First-principles data

Formula & Space group & Method & Remark & top zone-centre optical mode [1/cm] & measured \\
\hline
monoclinic CsHO$_4$S & - & r2SCAN & without LO-TO splitting & 2911 & - \\
Al(OH)$_2$Cl·2H$_2$O & C2/c & r2SCAN+rVV10 & without LO-TO splitting & 3746 & - \\
cubic perovskite CdF$_3$K & - & r2SCAN & has imaginary modes; without LO-TO splitting & 444 & - \\
Ca$_2$GeO$_4$ & Fddd & r2SCAN & without LO-TO splitting & 764 & - \\
Sr3SiO5 & I4/mcm & r2SCAN & without LO-TO splitting & 943 & - \\
chalcopyrite CuInTe$_2$ & - & r2SCAN+rVV10 & without LO-TO splitting & 176 & - \\
GaTe & R-3m & r2SCAN+rVV10 & without LO-TO splitting & 290 & GaTe (C2/m): highest zone-centre phonon 284 cm⁻¹ (Raman scattering) \\
NaZnF3 & Pnma & r2SCAN & without LO-TO splitting & 509 & - \\
Al$_2$NiSc & Cmcm & r2SCAN & without LO-TO splitting & 381 & - \\
RhO(OH) & Pmn21 & r2SCAN & without LO-TO splitting & 2000 & - \\
ordered InSe$_{0.75}$S$_{0.25}$ & Pmn2$_1$ & r2SCAN+rVV10 & has imaginary modes; without LO-TO splitting & 313 & - \\
As$_2$Br$_9$K$_3$ & P6$_3$/m & r2SCAN+rVV10 & has imaginary modes; without LO-TO splitting & 246 & - \\
LaO$_8$P$_2$Ti & C2 & r2SCAN+U & without LO-TO splitting & 1145 & - \\
Ba2SmSbO6 & Fm-3m & r2SCAN & has imaginary modes; without LO-TO splitting & 764 & - \\
AsO$_8$Sc$_2$V & I-4m2 & r2SCAN & without LO-TO splitting & 937 & - \\
CoNi$_7$ & P-6m2 & r2SCAN & without LO-TO splitting & 291 & - \\
GaHf$_3$N$_2$ & P6$_3$/mmc & r2SCAN & without LO-TO splitting & 525 & - \\
K$_4$Se$_2$SnTe$_2$ & Pnma & r2SCAN+rVV10 & without LO-TO splitting & 255 & - \\
CdO$_5$Se$_2$ & C2/c & r2SCAN & has imaginary modes; without LO-TO splitting & 874 & - \\
Au$_3$TaTe$_4$ & P-43m & r2SCAN+rVV10 & without LO-TO splitting & 190 & - \\
molybdomenite (O$_3$PbSe) & - & r2SCAN & without LO-TO splitting & 793 & - \\
AgLaSSe & R-3m & r2SCAN+rVV10 & without LO-TO splitting & 274 & - \\
AlFeO$_4$Zn & Imma & r2SCAN+U & without LO-TO splitting & 714 & - \\
Li2BaCaP2 & P-3m1 & r2SCAN & without LO-TO splitting & 409 & - \\